Computed values

Al1 Cu1 Ni2 (I4/mmm), -1% biaxial strain in the (001) plane by mBEEF => electronic DOS in a window of about ±0.2 eV centered on the Fermi energy 0.330 states/eV per atom, Fermi-surface average of vF 6.706 10⁵ m/s, strain-induced change in total energy 1.398 meV/atom, mean biaxial stress (tension positive) -1.746 GPa
O8 Si1 Sn6 (F-43m), at 10 GPa by PBEsol => atomic volume 16 Å³/atom; vs lab value: O8 Si1 Sn6 (P63mc) at ambient pressure: volume 18.77 Å³/atom (diffraction)
K1 O3 Ru1 (P21/m) by MACE-MPA-0 (machine-learned potential) => atomic volume 15 Å³/atom
ordered Mg0.5Hg0.25Zn0.25Te0.25Se0.75 (Pmm2) by HSE06 => computed E_gap 1.8 eV
Te2Se (Pnnm) by PET-OMat-S+D3(BJ) (machine-learned potential) => atomic volume 30 Å³/atom
Al1 Ru2 Sc3 (P4/mmm) by PBEsol => elastic stiffness constant C33 157.2 GPa, elastic stiffness constant C44 60.67 GPa, direction-averaged ωp 5.157 eV, ωp (basal plane) 5.471 eV, intraband plasma frequency ωp (E ∥ c) 4.461 eV, direction-averaged ρλ 11.23 10⁻¹⁶ Ω m²
Be1 Cl3 Rb1 (Cmc21), +1.6% uniaxial strain along [001] by r2SCAN => computed minimum vertical band gap 6.142 eV
C7 Si4 Ti3 (R3m), -2% biaxial strain in the (10-10) plane by r2SCAN => c-axis lattice parameter 54.52 Å, ρ_calc 3.614 g/cm³, average nearest-neighbor distance 1.903 Å, shortest Ti–neighbor distance in the first coordination shell 1.957 Å, distance from Ti to its farthest first-shell neighbor 2.049 Å, strain perpendicular to the (10-10) plane 1.130 %
Ni3 Si3 Ti2 Zr1 (P3m1), +3% biaxial strain in the (0001) plane by MS2 => computed minimum vertical band gap 1.043 eV
rhombohedral bismuth selenide (R-3m), +1.2% uniaxial strain along [11-20] by GFN1-xTB (tight binding) (remark: without LO-TO splitting) => top zone-centre optical mode 207 cm⁻¹; vs lab value: unstrained Bi2Se3 (rhombohedral, R-3m): highest zone-centre phonon 174 cm⁻¹ (Raman spectroscopy)
RbCdYBr6 (P312) by LDA => average ε∞ 3.192, n_avg (long-wavelength limit, mean over directions) 1.787, birefringence (ne − no) -0.151
Br4 Cs1 Mg1 Rb1 (I4mm) by r2SCAN => static k value 8
yttrium niobate (C2/m) by r2SCAN (remark: without LO-TO splitting) => top zone-centre optical mode 847 cm⁻¹; vs lab value: YNbO4 (M fergusonite (monoclinic), C2/c): highest zone-centre phonon 815 cm⁻¹ (powder, Raman-active modes only, Raman spectroscopy)
Pb4 S4 Se1 Sn1 (R-3m), -1% biaxial strain in the (0001) plane by HSE06 => computed minimum vertical band gap 0.520 eV, strain-induced change in total energy 1.435 meV/atom, mean biaxial stress (tension positive) -0.867 GPa
antiperovskite La3InN (Pm-3m) by PBEsol => electronic DOS in a window of about ±0.4 eV centered on the Fermi energy 0.579 states/eV per atom, frequency of the highest optical mode at Γ in the computed cell 341.8 cm⁻¹
Co1 Ir1 Nb1 Ru1 (Pmmm), +0.8% biaxial strain in the (001) plane by r2SCAN => a-axis length 3.793 Å, b-axis lattice constant 3.824 Å, c-axis lattice parameter 3.826 Å, ρ_calc 13.32 g/cm³, average nearest-neighbor distance 2.693 Å, shortest Nb–neighbor distance in the first coordination shell 2.693 Å
Cd1 Ga1 Sb1 Se1 (R3m), -3% biaxial strain in the (0001) plane by HSE06 => strain perpendicular to the (0001) plane 1.797 %
Sc1 Y2 (Cmcm) by PBEsol => electron-phonon coupling constant λ 0.625, electronic mean free path ℓ at 300 K 1.848 nm
Si6 V1 W2 (C222) by HSE06 => electronic DOS in a window of about ±0.2 eV centered on the Fermi energy 0.211 states/eV per atom
La1 Pd1 Si1 (P63/mmc) by HSE06 => computed E_gap 0.0 eV
Al1 La1 Pt2 (R-3m) by PET-OMAD-S (machine-learned potential) => VRH shear modulus G 19.37 GPa, Young's modulus E in the Hill approximation 54.52 GPa, elastic stiffness constant C11 152.1 GPa, elastic stiffness constant C12 80.59 GPa, elastic stiffness constant C13 86.11 GPa, elastic stiffness constant C33 98.73 GPa
LaZrNi2Ge2 (P-3m1) by PBEsol => lowest zone-centre optic mode frequency (negative when imaginary) 53.83 cm⁻¹, e-ph resistivity at 300 K (I ∥ ab) 51.60 μΩ cm, phonon-induced electrical resistivity in the c direction at 300 K 57.36 μΩ cm, electron-phonon coupling constant λ 0.543, electronic mean free path ℓ at 300 K 3.942 nm
Co1 Si1 Ta4 (I422) by PBEsol => electronic DOS in a window of about ±0.4 eV centered on the Fermi energy 0.833 states/eV per atom
Mg3 O8 Sn1 Zn3 (C2/m) by r2SCAN (remark: doubtful) => direction-averaged hole mass mh (harmonic mean) 0.837 m0
Nb4N4SO3 (P1) by HSE06 (remark: doubtful) => effective mass of electrons 0.80 m0
Mo2 Nb1 (Cmcm), at 6 GPa by HISS+SOC => atomic volume 16 Å³/atom
Au1 H2 K1 (Immm) by vdW-DF-cx => lowest zone-centre optic mode frequency (negative when imaginary) -56.83 cm⁻¹
Hf1 O4 V1 (I41md) by LDA => electronic DOS in a window of about ±0.4 eV centered on the Fermi energy 0.378 states/eV per atom, electron spin polarization in an energy window around EF 88.53 %, largest local magnetic moment (spin contribution) 0.959 μ_B
Mo1 Pt1 S2 Se2 (P-6m2) by HSE06+D3(BJ) => formation energy from the elements -0.3 eV/atom
Ca2 N1 O3 Ta1 (Cmcm) by DD-r2SCANH => computed E_gap 2.7 eV
Al2 Ti5 (C2/m), at 3 GPa by PET-OMAD-S (machine-learned potential) (remark: without LO-TO splitting) => top zone-centre optical mode 331 cm⁻¹
C1 Ge1 Si8 (R3m), at 8 GPa by HSE06 => electronic DOS in a window of about ±0.2 eV centered on the Fermi energy 0.020 states/eV per atom